crystal; space group; method; result; expt.
Ca3Tl; Fm-3m; r2SCAN+rVV10; net magnetic moment μ 0.00 μB/atom; -
2H-MoTe2; P63/mmc; r2SCAN+rVV10; "calculated density 7.57 g/cm3; energy relative to the most stable decomposition products -79 meV atom⁻¹; cohesive energy 3.98 eV atom⁻¹"; density 7.7 g/cm³ (hexagonal, 298 K), cohesive energy 4.05 eV per atom (heats of formation)
ilmenite-type NaNbO3; -; hybrid DFT (HSE06); calculated band-gap energy 5.66 eV; NaNbO3 (Pbcm): optical gap 3.5 eV (at an unstated temperature, by electron energy-loss spectroscopy, on a polycrystal)
GdRhAs; Pnma; DFT (r2SCAN); heat of formation -1.17 eV atom⁻¹; -
Tl3HgTeO5; P-1; r2SCAN+rVV10; net magnetic moment μ 0.00 μB/atom; -
Cs2SiS3; C2/m; HSEsol; heat of formation -1.28 eV atom⁻¹; -
Na2CoTcO4; P2/m; r2SCAN+U; volume 10.9 Å3/atom; -
VSe4; C2/c; hybrid DFT (HSE06); calculated band-gap energy 1.79 eV; -
GdCr3(BO3)4; R32; DFT (r2SCAN); volume 9.7 Å3/atom; -
LuAgCu4S4; Pc; hybrid DFT (HSE06); calculated band-gap energy 2.10 eV; -
LaBiOS2; P4/nmm; DFT (PBE); "calculated density 6.07 g/cm3; energy relative to the most stable decomposition products 4 meV atom⁻¹; cohesive energy 4.96 eV atom⁻¹"; -
WOs; P4/mmm; DFT (r2SCAN); "calculated density 20.72 g/cm3; energy relative to the most stable decomposition products 131 meV atom⁻¹; cohesive energy 7.94 eV atom⁻¹; density of states at the Fermi level 0.84 per eV per atom"; -